Simulation summary

compound	symmetry	functional	remark	volume [Å³/atom]	experiment
KCuC2	P4/mmm	r²SCAN	-	22.3	KCuC2 (P42/mmc): volume = 22.92 Å³/atom (diffraction)
Li2UTe3	C2/m	PBEsol	-	26.6	-
Rb2PdBr3I	Amm2	LAK	-	39.0	-
CdZnPb2As4	I-4	SG4	-	27.8	-
ZrS2I2	P-1	r2SCAN+D3(BJ)	-	30.9	-
Cd6SSe5	P31m	PBEsol	-	27.5	-
magnesium metavanadate (MgV2O6)	C2/m	PBEsol	doubtful: this method may have relaxed the cell to another structure than the given one	13.2	volume = 11.28 Å³/atom (diffraction)
PtCuAl3	P3m1	PBEsol	-	15.3	-
Ti2Co3Al	Cmmm	EAM (force field)	-	14.0	-
Cm3CdO4	Pm-3m	r²SCAN	not the ground state	15.5	-
CsCl-type thorium monoselenide	-	PBEsol	-	23.4	ThSe (Fm-3m): volume = 25.35 Å³/atom (diffraction)
YNbN2O	Pmc21	HSE06	-	12.9	-
Mg2VI6	P-31m	HSE06+D3	-	34.6	-
NbMo8	I4/mmm	r²SCAN	-	15.9	-
Cs8AgAu3Bi4	C2/m	PBEsol	-	42.2	-
BaMg2Zn2Ge2	R-3m	r²SCAN	-	21.8	-